First-principles data

* tetragonal URh2In [No. 139]: r2SCAN volume 18.6 Å³/atom
* rhombohedral Na3Co5O8 [No. 166]: r2SCAN+U volume 9.3 Å³/atom
* orthorhombic Co2VO4 [No. 74]: r2SCAN+U volume 10.6 Å³/atom
* tetragonal Zr4MoBeSi2 [No. 140]: r2SCAN volume 17.6 Å³/atom
* RbAuHfTe3 [P21/m]: r2SCAN+rVV10 volume 31.2 Å³/atom
* rhombohedral BaFe2O4 [No. 146]: r2SCAN+U volume 17.7 Å³/atom; vs lab value: BaFe2O4 (Cmc21): volume = 15.47 Å³/atom (diffraction)
* tetragonal CsPtF4 [No. 123]: r2SCAN volume 18.7 Å³/atom
* trigonal Na3BS3 [No. 150]: PBE volume 21.8 Å³/atom; vs lab value: Na3BS3 (C2/c): volume = 20.90 Å³/atom (diffraction)
* ScNiSn [Pnma]: PBE volume 18.3 Å³/atom; vs lab value: volume = 18.03 Å³/atom (diffraction)
* monoclinic TlBSe2 [No. 12]: PBE volume 25.8 Å³/atom
* tetragonal NaHF2 [No. 122]: PBE volume 16.9 Å³/atom; vs lab value: NaHF2 (R-3m): volume = 11.98 Å³/atom (diffraction)
* orthorhombic Cr2NbWO8 [No. 65]: r2SCAN volume 10.7 Å³/atom